With r2SCAN meta-GGA, we obtain for rhombohedral Rb<sub>2</sub>YbPt<sub>6</sub> in R-3m, rhombohedral an energy of formation of -0.31 eV/atom. Calculations on monoclinic Fe<sub>2</sub>O<sub>2</sub>(OH)Cl·H<sub>2</sub>O in P2<sub>1</sub>, monoclinic with DFT (PBE) yield a calculated band gap of 1.28 eV. Calculations on tetragonal UTeSe in P4/nmm, tetragonal with DFT (PBE) yield a largest atomic moment of 2.53 μB, a magnetisation of 0.43 T, a size of the spin polarisation at Fermi level of 85 % and a lead of parallel spins over the best other order of 19 meV per magnetic atom. In experiments on UTeSe (PbCl2 type, Pnma), the saturation moment per atom is 0.3 μB. Calculations on monoclinic BaSi<sub>3</sub>P<sub>2</sub>S<sub>4</sub> in P2<sub>1</sub>, monoclinic with r2SCAN+rVV10 yield an energy of formation of -0.90 eV/atom. Calculations on tetragonal Ti<sub>2</sub>S in P4/nmm, tetragonal with DFT (PBE) yield a volume of 16.1 Å³/atom. Experiment gives Ti2S (Pnnm) a volume of 14.72 Å³/atom (diffraction). With HSE06 hybrid DFT, we obtain for antifluorite rubidium sulfide in Fm-3m, cubic a calculated least direct gap of 3.30 eV. Calculations on tetragonal GdNi<sub>8</sub>BeSi<sub>4</sub> in I4/mcm, tetragonal with r2SCAN meta-GGA yield an energy of formation of -0.62 eV/atom. With DFT (PBE), we obtain for CrMn3P4 in Pm a largest atomic moment of 1.60 μB, a magnetisation of 0.67 T, a size of the spin polarisation at Fermi level of 36 % and a lead of parallel spins over the best other order of 17 meV per magnetic atom. Calculations on monoclinic FeNbCl<sub>6</sub> in C2, monoclinic with r2SCAN+U yield a density of 2.82 g/cm³ and an energy above competing phases of 31 meV/atom. With HSE06 hybrid DFT, we obtain for monoclinic Na<sub>2</sub>Cu<sub>4</sub>S<sub>3</sub> in C2/m, monoclinic a calculated band gap of 1.06 eV. Calculations on cubic Cu<sub>3</sub>NiS<sub>4</sub> in P-43m, cubic with r2SCAN meta-GGA (remark: the magnetic order is undecided) yield a largest atomic moment of 0.80 μB, a magnetisation of 0.00 T, a size of the spin polarisation at Fermi level of 0.0 % and a lead of parallel spins over the best other order of -0.7 meV per magnetic atom. Calculations on NiCuAl2 in P4/mmm with the RPA on formation and cohesion (on PBEsol's orbitals) yield a formation energy by the RPA of -0.43 eV per atom. With DFT (PBE), we obtain for tetragonal BaMgGe in P4/nmm, tetragonal a density of 4.45 g/cm³, a cohesive energy of 2.92 eV/atom and a states at Fermi level of 0.10 per eV per atom. Experimentally, it has a density of 4.54 g/cm³ (anti-PbFCl type, directly measured density). Calculations on Li3BN2 in P42/mnm with r2SCAN meta-GGA yield a density of 1.78 g/cm³, an energy above competing phases of -200 meV/atom and a cohesive energy of 4.37 eV/atom. Experiment gives Li3BN2 (α, tetragonal, P42212) a density of 1.747 g/cm³ (calculated from X-ray cell). With r2SCAN+U, we obtain for NaCr2F6 in P-1 (remark: the magnetic order is undecided) a largest atomic moment of 3.08 μB, a magnetisation of 0.63 T and a lead of parallel spins over the best other order of 1 meV per magnetic atom. Calculations on orthorhombic Rb<sub>2</sub>PdTe<sub>2</sub> in Immm, orthorhombic with r2SCAN meta-GGA yield a volume of 35.6 Å³/atom. Calculations on trigonal Co<sub>3</sub>F<sub>14</sub> in P-3, trigonal with r2SCAN meta-GGA yield an energy of formation of -1.57 eV/atom. With DFT (PBE), we obtain for orthorhombic ZrSiH in Cmcm, orthorhombic a net moment of 0.00 μB/atom. Calculations on monoclinic YAlCl<sub>6</sub> in Cc, monoclinic with r2SCAN+rVV10 yield a density of 2.04 g/cm³ and a cohesive energy of 4.20 eV/atom. With HSE06 hybrid DFT, we obtain for monoclinic Al<sub>2</sub>SiO<sub>5</sub> in C2/c, monoclinic a calculated band gap of 7.93 eV. In the lab, Al2SiO5 (Pnma) shows a band gap of 9.1 eV (single crystal, XPS valence edge plus core-level electron energy loss onset). Calculations on trigonal KAu<sub>3</sub>Te<sub>2</sub> in P-3m1, trigonal with r2SCAN meta-GGA yield a volume of 33.0 Å³/atom. With r2SCAN meta-GGA, we obtain for orthorhombic InGaS<sub>2</sub> in Pmn2<sub>1</sub>, orthorhombic a volume of 23.1 Å³/atom. Calculations on cubic Ti<sub>4</sub>As<sub>3</sub> in I-43d, cubic with PBEsol+DMFT at 600 K with a fixed double counting, paramagnetic yield a paramagnet's gap by DMFT of 0.0 eV, a mass enhancement by DMFT of 1.2, an electronic heat capacity coefficient γ by DMFT, per formula unit of 19.0 mJ/(mol K²), a largest instantaneous local moment along one axis by DMFT of 1.66 μB and a paramagnet's largest lasting local moment along one axis by DMFT of 0.2 μB. With PBE0, we obtain for orthorhombic NaAuSb in Pnma, orthorhombic a volume of 23.9 Å³/atom.